Simulation summary

## Ca₄AsSbO(100) [I4mm, no. 107], film 9.1 angstroms in thickness
SevenNet-0+D3(BJ) (machine-learned potential) results
surface energy: 0.9 J/m²

## Li2VAlO4 [P2/m], Sn substituting for Al, 1 in 4
GGA-PBE results
substitution energy: 5.2 eV

## Ti₂NiPtSi₂ [P4̄m2, no. 115]
GGA-PBEsol results
mean electron mass: 1.03 electron masses

## Cu₂ScGaO₄ [P3̄m1, no. 164], Cd-for-Cu substitution (Cd_Cu), x_Cd = 12.5%
GGA-PBEsol results
remark: doubtful: the moment doesn't fit the electron count, so bands are partly filled on this k-mesh
calculated widest gap near the Fermi level: 0.639 eV
calculated gap between filled and empty levels: 0.000 eV

## SnGeSe4 [P2/m], sheet, 2 layers
r2SCAN+rVV10 results
electron affinity: 5.7 eV

## In4GaAs5 [Imm2], (100) surface, 4.3 Å film
GGA-PBEsol results
ionization potential: 5.1 eV

## TaNb₂P₃ [Cm, no. 8], neutral Nb-site vacancy (V_Nb) (site 2 of 4), 36 atoms/cell
GGA-PBEsol results
calculated gap between filled and empty levels: 0.000 eV

## CuO [P42/mmc]
DFT-LDA results
volume: 10 Å³ per atom
expt.: CuO (C2/c): volume 10.13 Å³/atom (diffraction)

## PbCdSnTe₃(112̄0) [P3m1, no. 156], film 6.6 angstroms in thickness
r2SCAN meta-GGA results
remark: doubtful: the cell's symmetry or starting geometry may have kept it from a lower structure
surface energy: 0.3 J/m²

## MoPt, slab model of the (100) surface, approximately 11 Å in thickness, {0001}-oriented in the parent hexagonal frame, rhenium in place of the outermost molybdenum
SCAN results
density of states within about 0.2 eV of the Fermi level: 0.709 states/eV per atom

## LaCI [C2/m, no. 12], 2D sheet, 1 layer thick
PBE+D3 results
work function: 4.7 eV

## Sr₂ZrTiO₆(100) [I4/m, no. 87], film 8.4 angstroms in thickness
r2SCAN+D3(BJ) results
ionization potential: 6.3 eV

## thallium arsenic selenide (Tl₃AsSe₃) [R3m, no. 160]
SCAN results
calculated widest gap near the Fermi level: 0.998 eV
calculated gap between filled and empty levels: 0.998 eV
expt.: band gap 1.3 eV

## stannite copper cadmium germanium selenide(100) [I4̄2m, no. 121], film 11.5 angstroms in thickness
GGA-PBEsol results
electron affinity: 4.9 eV

## YSc₃AlInAs₆ [Pmm2, no. 25], neutral As-site vacancy (V_As) (site 3 of 6), relative to the pure elements, supercell of 24 atoms
GGA-PBEsol results
defect formation energy: 1.8 eV

## 1T-titanium diselenide, 2D sheet, 3 layers thick
rev-vdW-DF2 results
density of states within about 0.2 eV of the Fermi level: 0.297 states/eV per atom